DFT results

[GGA-PBEsol] Ta2V2CN3 (space group P3m1), (11-20) surface, 6.2 Å film: density of states within about 0.2 eV of the Fermi level = 0.538 states/eV per atom
[DFT-LDA] ordered LaCo2Si0.5Ge0.5N (space group Amm2, orthorhombic) (remark: doubtful: it includes the strain energy of another functional's geometry): formation energy = -0.86 eV/atom
[rVV10] NbW3S7Te (space group P3m1, trigonal), nitrogen replacing sulfur (site 4 of 7), substituted fraction x = 1/21: substitution energy = 1.67 eV
[r²SCAN] Y3MnAl3Ge2 (10-10) (space group P-62m, hexagonal), slab thickness = 17.9 Å (remark: not the ground state): work function = 2.95 eV
[r2SCAN+rVV10] La4Ni3O8 (space group I4/mmm), Zn substituting for Ni (site 1 of 2), 1 in 6 (remark: doubtful: the cells may be in different spin or electronic states, so their differences needn't come from the stated change): substitution energy = -1.37 eV
[SevenNet-0 (machine-learned potential)] TiRuSi (space group P-62m, hexagonal): volume = 14.3 Å³/atom; vs experiment: TiRuSi (Ima2): volume = 14.16 Å³/atom (diffraction)
[r²SCAN] scandium orthovanadate (ScVO4) (space group C2/c, monoclinic), yttrium replacing scandium, substituted fraction x = 1/4: lattice constant a = 6.938 Å, lattice constant b = 10.78 Å, lattice constant c = 4.905 Å, mean distance from the doped site to its 8 nearest neighbours = 2.328 Å, change in volume per atom = 3.129 %
[HSE03] ThFe2Ge2 (space group I4/mmm, tetragonal): computed band gap = 0.00 eV
[HSE] GeSi11 (space group C222), As substituting for Ge, 1 in 4: substitution energy = 0.53 eV
[PET-OMat-S (machine-learned potential)] Ba4La4SbAs3 (space group Amm2): transverse speed of sound in a polycrystal = 1.639 km/s, elastic Debye temperature = 165.7 K
[r2SCAN+D3(BJ)] stage-2 LiC12: lattice constant a = 4.277 Å, lattice constant c = 6.954 Å, density = 2.277 g/cm³, mean distance to the nearest neighbour = 1.495 Å, mean spacing of the layers = 6.954 Å; vs experiment: a = 4.29, c = 7.02 Å (in situ neutron powder diffraction)
[DFT-LDA] Rb2AgCrCl6 (space group R-3, rhombohedral): largest spin moment on one atom = 2.828 μB
[r2SCAN+SOC] Rb2TcBr2I4 (0 0 1) (space group C2/m, monoclinic), slab thickness = 18.9 Å: density of states within about 0.2 eV of the Fermi level = 1.189 states/eV per atom
[SevenNet-0 (machine-learned potential)] laurionite-type HPbOI (0 1 0), slab thickness = 4.2 Å: surface energy = 0.13 J/m2
[MACE-MPA-0 (machine-learned potential)] Na6MgSn2 (space group C2/m, monoclinic): formation energy = -0.15 eV/atom
[G0W0+BSE] ordered OsSi0.25Ge0.75 (space group R3, rhombohedral): median energy of the optical transitions = 3.072 eV